Computed values

crystal, symmetry, case, experiment, functional, remark, result
CaFeSi2O6, C2/c, -, "bulk modulus 118 GPa (hedenbergite, adiabatic)", optB88-vdW, -, bulk modulus B_0 122 GPa
lithium metagermanate, Cmc2₁, based on the r2SCAN crystal structure, optical gap 6.0 eV, "r²SCAN with independent particles and r²SCAN's gap, where absorption reaches 1 per μm", "by direct transitions alone, 0.14 eV above the indirect gap", computed optical bandgap 4.62 eV
HgBaS₂, Pmc2₁, geometry optimized at the r²SCAN+rVV10 level, -, evGW0, -, computed minimum direct energy gap 2.43 eV
211 MAX phase AlTa₂C, -, -, -, "r²SCAN, harmonic", "the same as without the splitting, since it is a metal in r²SCAN", ω_max(Γ) with LO-TO splitting 666 cm-1
calcium metavanadate, C2/m, -, -, r2SCAN, -, atomization energy per atom 5.98 eV/atom
sillenite-type bismuth silicon oxide, -, -, C44 24.7 GPa, HSE06, -, elastic tensor component C33 118 GPa; elastic tensor component C44 16.2 GPa; elastic tensor component C66 16.2 GPa
orthorhombic aluminium tungstate, -, -, -, optB88-vdW, -, formation energy from the elements -2.63 eV/atom
hexagonal GaPtMn, P6₃/mmc, -, "a = 4.331, c = 5.574 Å (300 K, neutron powder diffraction)", MS2, -, unit-cell edge length a 4.306 Å; unit-cell parameter c 5.479 Å